Computed values

Within optB86b-vdW, a Fe atom occupying a Sc lattice site (Fe$_\text{Sc}$) in Sc$_{2}$C (discandium carbide) (P-3m1) (1-in-18 replacement) (remark: doubtful: it includes the strain energy of another functional's geometry) is found to have a substitutional energy of 1.58 eV. Y5InGa2 (I4/mcm) was studied in r2SCAN+D3(BJ)-ATM, where its DOS near E$_{F}$ (about ±0.4 eV) equals 0.825 states/eV per atom. Within r2SCAN+D3(BJ), a Mn atom occupying an In lattice site (Mn$_\text{In}$) (site 1 of 2) in epsilon-indium(II) selenide (1-in-16 replacement) is found to have a substitutional energy of 0.45 eV. The (1 1 0) surface of Pt (platinum) (I4/mmm) (21.3 Å thick film) was studied in MEAM (force field), where its specific surface energy equals 1.14 J m⁻². Experimentally, Pt (Fm-3m) has a mean surface energy of 2.49 J/m² (by extrapolating the liquid's surface tension to 0 K). Within MACE-MPA-0 (machine-learned potential), Ba3CaPd2O6 (C2) is found to have a cell volume per atom of 17.1 Å3/atom. AgAuMg$_{2}$Ba (I4mm) was studied in DFT-LDA (remark: doubtful: it includes the strain energy of another functional's geometry), where its formation energy equals -0.41 eV/atom. Within DFT (PBEsol), SnZn$_{4}$Au$_{3}$Sr$_{2}$ (P-4m2) is found to have a DOS near E$_{F}$ (about ±0.4 eV) of 0.430 states/eV per atom. Within r2SCAN meta-GGA, Mg2Hg2Zn3CdS8 (Pm) is found to have a cell volume per atom of 22.6 Å3/atom. Within r2SCAN meta-GGA, SnAg$_{2}$Sc$_{2}$S$_{6}$ (C2/m) is found to have a cell volume per atom of 21.3 Å3/atom. The (11-20) surface of Zn$_{5}$SSe$_{3}$Te (R3m) (4.0 Å thick film) was studied in HSE06 hybrid DFT, where its calculated minimum direct band gap equals 3.473 eV. Within DFT-LDA, MgCoCuO3 (Pmn21) (remark: doubtful) is found to have a net spin moment of 0.35 μB/atom. A neutral H interstitial in Mg14ZnGa (P-6m2) (48-atom cell, from the pure elements) was studied in PET-OMat-S (machine-learned potential), where its defect formation energy equals 0.29 eV. SnAu$_{2}$Er (I4/mmm) was studied in HSE12s, where its DOS near E$_{F}$ (about ±0.4 eV) equals 0.288 states/eV per atom, its near-E$_{F}$ spin polarization equals 1.82 % and its maximum spin magnetic moment on a single atom equals 3.042 Bohr magnetons. Within r2SCAN meta-GGA, the (10-10) surface of SnAgLu (P6$_{3}$mc) (8.0 Å thick film) is found to have a specific surface energy of 1.33 J m⁻². Within DFT (PBEsol), a Gd atom occupying a La lattice site (Gd$_\text{La}$) in Ni$_{9}$La$_{2}$Si (Cmmm) (1-in-6 replacement) is found to have a cell parameter a of 5.018 Å, a b-axis lattice constant of 8.299 Å, a c-axis length of 7.854 Å, a mean distance between the dopant and its 18 nearest neighbours of 3.017 Å and a volume change per atom of -0.709 %. Ir3RhP8 (P1) was studied in GW (G0W0 from r2SCAN), where its calculated energy band gap equals 1.22 eV. A Cd atom occupying a Cr lattice site (Cd$_\text{Cr}$) in cubic Laves phase Cr$_{2}$Nb (1-in-16 replacement) was studied in r2SCAN+rVV10, where its DOS near E$_{F}$ (about ±0.4 eV) equals 0.901 states/eV per atom. Within PET-OMat-S (machine-learned potential), Ge substituting for Ga (next to 4 N) in Ga3Al2N4P (Cm) (1 in 9) is found to have a substitutional energy of 1.94 eV. The (0 0 1) surface of GaNaAs (C2/m) (7.1 Å thick film) was studied in LAK, where its electron affinity equals 2.29 eV. Within DFT (PBEsol), YGe$_{2}$TaO$_{8}$ (I-4m2) is found to have a cell parameter a of 6.762 Å and a c-axis length of 6.213 Å. Within r2SCAN meta-GGA, the (010) surface of Sr4Ag (Fdd2) (7.5 Å film) is found to have a DOS near E$_{F}$ (about ±0.2 eV) of 0.891 states/eV per atom. The (0 1 0) surface of Al$_{5}$Fe$_{6}$Mn (Cmmm) (6.0 Å thick film) was studied in HSE06 hybrid DFT, where its net spin moment equals 1.49 μB/atom. Within v2-sregTM, the (10-10) surface of AlNi$_{3}$Ta$_{2}$ (P6$_{3}$/mmc) (12.6 Å thick film) is found to have a DOS near E$_{F}$ (about ±0.2 eV) of 1.301 states/eV per atom. Se substituting for O in LiNbO2 (P63/mmc) (25% Se) was studied in DD-r2SCANH+SOC, where its calculated maximum gap around the Fermi energy equals 1.458 eV and its calculated E$_{LUMO}$ − E$_{HOMO}$ equals 1.458 eV. Within DFT-LDA, an Al atom occupying a Pt lattice site (Al$_\text{Pt}$) (next to 1 Au, 10 Pt and 1 Sn) in SnAuPt$_{4}$ (P2$_{1}$/m) (1-in-16 replacement) is found to have a DOS near E$_{F}$ (about ±0.4 eV) of 0.477 states/eV per atom. Within r2SCAN meta-GGA, BiNiLa (F-43m) is found to have a m$_{e}$* of 0.54 m0. A Si atom occupying an As lattice site (Si$_\text{As}$) (site 2 of 4) in Mn$_{4}$As$_{6}$S$_{3}$ (R3m) (1-in-12 replacement) was studied in AM05, where its DOS near E$_{F}$ (about ±0.4 eV) equals 0.485 states/eV per atom. The (1 1 0) surface of Fe$_{4}$RuZr$_{5}$ (P4/mmm) (4.5 Å thick film) was studied in DFT (PBEsol), where its DOS near E$_{F}$ (about ±0.2 eV) equals 1.277 states/eV per atom, its near-E$_{F}$ spin polarization equals -42.57 % and its maximum spin magnetic moment on a single atom equals 1.549 Bohr magnetons. A (100)-oriented slab of MoTa$_{4}$ (thickness ≈ 11 Å, indexed as {210} in the underlying cubic cell, Nb substituted for the outermost Ta) was studied in vdW-DF2, where its DOS near E$_{F}$ (about ±0.2 eV) equals 1.068 states/eV per atom. As substituting for Te in Cu2Al2S3Te (C2) (1 in 4) was studied in M05, where its calculated maximum gap around the Fermi energy equals 1.691 eV, its calculated E$_{LUMO}$ − E$_{HOMO}$ equals 1.475 eV, its total magnetization of the cell equals 1 Bohr magnetons and its maximum spin magnetic moment on a single atom equals 0.220 Bohr magnetons. Within DFT-LDA, a Li atom occupying a Ta lattice site (Li$_\text{Ta}$) in AlTa$_{2}$C MAX phase (1-in-16 replacement) (remark: doubtful: it includes the strain energy of another functional's geometry) is found to have a substitutional energy of 1.69 eV. An Al atom occupying a Fe lattice site (Al$_\text{Fe}$) in CoFe$_{3}$Nb$_{2}$ (P6$_{3}$/mmc) (1-in-18 replacement) was studied in r2SCAN meta-GGA, where its DOS near E$_{F}$ (about ±0.4 eV) equals 0.973 states/eV per atom, its near-E$_{F}$ spin polarization equals 12.65 %, its total magnetization of the cell equals 50.81 Bohr magnetons and its maximum spin magnetic moment on a single atom equals 2.666 Bohr magnetons.